Computed values

| compound | space group | system | theory | remark | result | measured |
|---|---|---|---|---|---|---|
| (100)-oriented Rb₂S₃ surface | Cmc2₁ | film 3.7 angstroms in thickness | PBE+D3(BJ) | doubtful: it includes the strain energy of another functional's geometry | surface energy σ 0.4 J/m² | - |
| WMo3Se4Te4 | P-6m2 | Bi substituting for Se (site 2 of 2), 8.33% Bi | rev-vdW-DF2 | - | a 3.437 Å; unit-cell edge length c 26.95 Å; average distance from the dopant site to its 3 nearest neighbors 2.847 Å; relative change in mean atomic volume 0.609 % | - |
| ordered Sb₂S₁.₅Te₁.₅ | C2/m | - | DFT (PBEsol) | - | formation enthalpy -0.2 eV/atom | - |
| BiInSb2Te6 | Cm | sheet, 2 layers | PBE+D3(BJ) | - | theoretical Eg (direct) 0.569 eV | - |
| hexagonal LaCl3 | P63/m | (0001) surface, 6.6 Å film | PW91 | - | theoretical electronic band gap 3.5 eV | bulk LaCl3 (P63/m): optical gap = 6.53 eV (10 K, luminescence excitation spectrum) |
| Na2BiSbSe4 | Imma | - | PBE0 | - | theoretical electronic band gap 2.2 eV | - |
| Si5C | - | (11-20) film, about 7 Å thick ({110} on the underlying cubic axes), with Sn for the outermost Si | rSCAN | - | workfunction 4.5 eV | - |
| ordered Sc₂In₀.₅Ga₀.₅ | P6̄m2 | - | DFT (r2SCAN) | doubtful | average DOS within approximately ±0.4 eV of the Fermi level 1.004 states/eV per atom | - |
| (112̄0)-oriented WC-type MoP surface | - | film 9.6 angstroms in thickness | DFT (LDA) | - | workfunction 4.8 eV | - |
| (010)-oriented Si₂GeN₄ surface | P2₁/m | film 7.4 angstroms in thickness | HSE06@PBE | - | E_vac − E_CBM 4.3 eV | - |
| CuPt-type In₀.₅Al₀.₅P | - | - | DFT (PBEsol) | - | theoretical electronic band gap 1.3 eV | In0.5Al0.5P (alloy, F-43m): smallest direct gap = 2.61 eV (film, 6e+17 carriers per cm³, p-type cladding layer in laser structure, photoreflectance) |
| (110)-oriented Zr₅Te₄ surface | I4/m | film 7.6 angstroms in thickness | DFT (r2SCAN) | - | theoretical electronic band gap 0.0 eV | - |
| Al₂Ga₃As₄P | Cm | - | GFN1-xTB (tight binding) | - | volume 23 Å³ per atom | - |
| PbBe₂LiGe | P4/nmm | Si at the Ge position (SiGe), 1 in every 6 substituted | WC | doubtful: it includes the strain energy of another functional's geometry | substitution energy E_sub 0.0 eV | - |
| (112̄0)-oriented In₃AsSb₂ surface | P3m1 | film 4.5 angstroms in thickness | DFT (PBEsol) | - | theoretical Eg (direct) 1.409 eV | - |
| NaAgCl2 | P2/m | neutral Ag vacancy (site 2 of 2), 24-atom cell | DFT (PBEsol) | - | theoretical width of the largest electronic gap close to EF 2.327 eV; theoretical energy gap between occupied and unoccupied states 0.000 eV | - |
| Si3C | R-3m | - | DFT (PBEsol) | - | average DOS within approximately ±0.4 eV of the Fermi level 0.223 states/eV per atom | - |
| W4Ag | Fmmm | - | DFT (PBE) | - | volume 16 Å³ per atom | - |
| (010)-oriented Sn₂Si₂Ge₃C surface | Cm | film 3.9 angstroms in thickness | DFT (PBEsol) | doubtful | average DOS within approximately ±0.2 eV of the Fermi level 0.449 states/eV per atom | - |
| ordered Ta₀.₄Nb₀.₆P | P6̄m2 | neutral P-site vacancy (VP) (site 3 of 3), 30-atom supercell, elemental reference states | r2SCAN+rVV10 | doubtful: it includes the strain energy of another functional's geometry | E_form 3.8 eV | - |
| TiSnS2Se2 | P2/m | sheet, 2 layers | r2SCAN+rVV10 | - | workfunction 6.1 eV | - |
| GeTi₃O₈ | C2/m | neutral O-site vacancy (VO) (site 1 of 3), 48-atom simulation cell | r2SCAN+D3(BJ) | - | theoretical width of the largest electronic gap close to EF 1.269 eV; theoretical energy gap between occupied and unoccupied states 1.269 eV | - |
| In2GaAlSb2As2 | Pmm2 | - | DFT (LDA) | - | theoretical electronic band gap 0.0 eV | - |
| In4Ga2P3As3 | Cm | - | r2SCAN+D4 | doubtful: it includes the strain energy of another functional's geometry | formation enthalpy -0.4 eV/atom | - |
| InMg₁₀As | Amm2 | neutral As-on-Mg antisite (AsMg) (site 3 of 7), 36-atom simulation cell | DFT (r2SCAN) | - | average DOS within approximately ±0.4 eV of the Fermi level 0.381 states/eV per atom | - |
| (112̄0)-oriented ZrCdCSe surface | P3m1 | film 4.0 angstroms in thickness | DFT (PBE) | - | ionization energy 4.2 eV | - |
| WS2 | - | neutral S-on-W antisite in a sheet, 36-atom cell, W-rich | PET-MAD-S 1.6 (machine-learned potential) | - | E_form 7.2 eV | - |
| Ag₂NiPt₆Fe₃ | C2/m | - | DFT (PBE) | - | theoretical electronic band gap 0.0 eV | - |
| ordered GaS₀.₅Se₀.₅ | P6̄m2 | - | PBE+D3(BJ) | - | C44 9.85 GPa; Poisson's ratio (Hill) 0.244 | - |
| NiCuAl4 | P3m1 | Hg substituting for Al (next to 3 Ni), 1 in 16 | PET-OMat-S (machine-learned potential) | - | substitution energy E_sub 1.2 eV | - |
| GaSe | - | neutral Se-site vacancy (VSe) in a sheet, 36-atom simulation cell | DFT (r2SCAN) | - | E_vac − E_CBM 4.6 eV | - |
| AuKCl₄ | P2₁/c | - | LAK | doubtful: it includes the strain energy of another functional's geometry | formation enthalpy -1.2 eV/atom | formation enthalpy = -609 kJ/mol, or -1.052 eV/atom (isoperibol solution calorimetry) |